Simulation summary

Task: estimate the PBE0 result for 3C-silicon carbide (under biaxial strain of +0.5% in the (001) plane).
Answer: theoretical lowest direct band-gap energy E_dir 6.426 eV
Experiment gives unstrained SiC (cubic, F-43m) a smallest direct gap of 6.0 eV (300 K).

Q: What does GW (G0W0@PBE) give for CaFCl (space group P4/nmm) (under biaxial strain of +1.5% in the (001) plane)?
A: The theoretical lowest direct band-gap energy E_dir is 8.877 eV.

Q: What does GGA-PBE give for Ga3PAs2 (space group I-4m2)?
A: The theoretical lowest direct band-gap energy E_dir is 0.899 eV.

Task: estimate the HSE result for Pb3ZrSn2O9 (space group Cmmm).
Answer: theoretical lowest direct band-gap energy E_dir 3.786 eV

Task: estimate the HSE result for a sheet of Hf6S10TeSe.
Answer: theoretical lowest direct band-gap energy E_dir 1.395 eV

Task: estimate the HSE06@PBE result for AlPO4 (space group P21) (+1.5% biaxial strain in the (010) plane).
Answer: theoretical lowest direct band-gap energy E_dir 7.214 eV

Task: estimate the SCAN result for InGa2AlAs4 (space group Pm) ([010] axis strained uniaxially by +1.6%).
Answer: theoretical lowest direct band-gap energy E_dir 0.754 eV

Task: estimate the HSE06@PBE result for HgZn3S2Se2 (space group Cm).
Answer: theoretical lowest direct band-gap energy E_dir 1.398 eV

Q: What does GW (G0W0@LDA) give for KTaO3 (space group Pm-3m)?
A: The theoretical lowest direct band-gap energy E_dir is 4.312 eV.
Experimentally, it has a smallest direct gap of 4.15 eV (295 K, spectroscopic ellipsometry).

Q: What does HSE06+D3(BJ) give for K3RbSeTe4 (space group R3m)?
A: The theoretical lowest direct band-gap energy E_dir is 1.283 eV.

Q: What does PBE0 give for RbZn4As3 (space group P4/mmm)?
A: The theoretical lowest direct band-gap energy E_dir is 1.238 eV.
Measurements on RbZn4As3 (P4/mmm) find a band gap of 0.58 eV (polycrystal, Arrhenius fit of intrinsic resistivity above 595 K).

Q: What does GGA-PBEsol give for Si3Ge2Sn (space group Imm2)?
A: The theoretical lowest direct band-gap energy E_dir is 0.232 eV.

Q: What does HSE give for BaSrHf2O6 (space group Imm2) (cell parameters taken from BaSrTi2O6)?
A: The theoretical lowest direct band-gap energy E_dir is 5.809 eV.

Q: What does GW (G0W0@PBEsol) give for beryllium carbide (space group Fm-3m) ([111] axis strained uniaxially by -2.25%)?
A: The theoretical lowest direct band-gap energy E_dir is 5.106 eV.

Task: estimate the GW (G0W0@PBE) result for lead metastannate (space group P4mm).
Answer: theoretical lowest direct band-gap energy E_dir 3.588 eV
Experiment gives PbSnO3 (Fd-3m) a band gap of 2.8 eV (powder, UV-vis diffuse reflectance).

Task: estimate the PBE+D3(BJ) result for Na2La2O3Se (space group Imm2).
Answer: theoretical lowest direct band-gap energy E_dir 2.369 eV

Q: What does HSE03 give for rhombohedral silver bismuth selenide (space group R-3m)?
A: The theoretical lowest direct band-gap energy E_dir is 1.130 eV.

Q: What does PBE0@PBE give for Tl2TeCl6 (space group Fm-3m) (uniaxial strain ∥ [001]: +2%, transverse dimensions constant)?
A: The theoretical lowest direct band-gap energy E_dir is 4.040 eV.

Task: estimate the GGA-PBEsol result for YLuSi2O7 (space group C2).
Answer: theoretical lowest direct band-gap energy E_dir 4.735 eV

Q: What does HSE give for MgZnSi2O6 (space group R3)?
A: The theoretical lowest direct band-gap energy E_dir is 6.796 eV.

Q: What does GW (G0W0@PBE) give for MgCdZnO3 (space group P3m1) (+4.5% uniaxial strain along [0001])?
A: The theoretical lowest direct band-gap energy E_dir is 0.954 eV.

Task: estimate the GGA-PBE result for tin dioxide (space group P3221).
Answer: theoretical lowest direct band-gap energy E_dir 1.804 eV
In the lab, SnO2 (P42/mnm) shows a band gap of 3.47 eV (298 K).

Task: estimate the HSE result for monoclinic ZrO2 (space group P21/c).
Answer: theoretical lowest direct band-gap energy E_dir 5.277 eV
As measured, it has a smallest direct gap of 5.3 eV (monoclinic, electron energy loss spectroscopy).

Task: estimate the r²SCAN+D3(BJ) result for In5Ga3Se8 (space group P3m1) (under +2.4% shear between [0001] and [1-100]).
Answer: theoretical lowest direct band-gap energy E_dir 0.790 eV